| formula | symmetry | theory | result | measured |
|---|---|---|---|---|
| SrBiPaO2 | I4mm | r2SCAN shifted to the HSE06 gap | computed optical absorption onset relative to Eg 0.07 eV; lowest photon energy with direct absorption coefficient α_dir ≥ 10 μm⁻¹ 0.69 eV; linear absorption coefficient (direct transitions, 589 nm) 29 per μm; theoretical maximum power conversion efficiency of a 0.5 μm thick solar cell from direct absorption 12.7 % | - |
| CuMg4O5 | I4/mmm | DFT (r2SCAN) | local magnetic moment on Cu 0.65 Bohr magnetons | - |
| Ca2Pd2Cu | Fdd2 | DFT (r2SCAN) | reflectivity for light of wavelength 450 nm 46 %; reflectivity for light of wavelength 550 nm 47 %; reflectivity for light of wavelength 633 nm 49 %; reflectivity for light of wavelength 650 nm 51 % | - |
| scandium(III) selenide (Sc2Se3) | Fddd | r2SCAN+SOC | r²SCAN energy gap with spin-orbit interaction 0.84 eV | band gap 2.13 eV |
| Y3Ga8 | C2/m | DFT (r2SCAN) | modulus of elasticity in shear 55.5 GPa; modulus of elasticity in tension 135 GPa; Poisson's coefficient ν 0.22; ρ 6.26 g/cm³; bulk modulus B 79.8 GPa; elastic anisotropy (universal index) 0.27 | - |
| Li3SrFeN3 | R-3 | DFT (r2SCAN) | local magnetic moment on Fe 2.17 Bohr magnetons; local magnetic moment on N 0.09 Bohr magnetons | - |
| Na2UMo2O10 | P212121 | DFT (r2SCAN) | uranium 6d occupation number per atom 1.6; occupied U 6d band center relative to the valence band maximum -3.18 eV; uranium 5f occupation number per atom 2.6; occupied U 5f band center relative to the valence band maximum -1.65 eV; molybdenum 4d occupation number per atom 3.4; occupied Mo 4d band center relative to the valence band maximum -3.52 eV | - |
| TaNb12Bi3 | Pmmm | DFT (r2SCAN) | mean net atomic charge of Ta from Bader analysis -0.22 e; mean net atomic charge of Nb from Bader analysis 0.27 e; mean net atomic charge of Bi from Bader analysis -1.00 e | - |
| K3LiPa2Se6 | C2/m | r2SCAN+rVV10 | Bader volume averaged over K sites 21.4 Å3; Bader volume averaged over Li sites 4.5 Å3; Bader volume averaged over Pa sites 21.6 Å3; Bader volume averaged over Se sites 39.7 Å3 | - |
| double perovskite barium manganese tungstate | - | r2SCAN+U | highest spin moment in any atom-centred sphere 4.24 Bohr magnetons | ordered moment 4.5 μB (cubic double perovskite, for Mn, 2 K, neutron powder diffraction) |
| La2AgPdO6 | P-1 | DFT (r2SCAN) | electron effective mass along an axis tilted 21 degrees from [110] 2.5 mₑ; effective electron mass at 20° to the c direction 3.1 mₑ; electron effective mass along an axis tilted 7 degrees from [1−10] 12 mₑ | - |
| CaYON | P4/mmm | DFT (r2SCAN) | formation energy relative to the convex hull 51 meV atom⁻¹; cohesive energy 6.00 eV per atom; ρ 4.63 g/cm³ | - |
| gaudefroyite (Ca4Mn3O3(BO3)3(CO3)) | - | hybrid DFT (HSE06) | computed band-gap energy 3.3 eV | - |
| Sc2RhSi2 | C2/m | DFT (r2SCAN) | reflectivity for light of wavelength 450 nm 45 %; reflectivity for light of wavelength 550 nm 47 %; reflectivity for light of wavelength 633 nm 48 %; reflectivity for light of wavelength 650 nm 48 % | - |
| BaPd2Ag3 | P6/mmm | DFT (r2SCAN) | computed band-gap energy 0.0 eV | - |
| CrPa4O10 | P-1 | DFT (r2SCAN) | Fermi-level DOS projected onto Cr 3d orbitals (per eV per Cr atom) 0.036; Fermi-level DOS projected onto Pa 6d orbitals (per eV per Pa atom) 0.048; Fermi-level DOS projected onto Pa 5f orbitals (per eV per Pa atom) 1.16; Fermi-level DOS projected onto O 2p orbitals (per eV per O atom) 0.016 | - |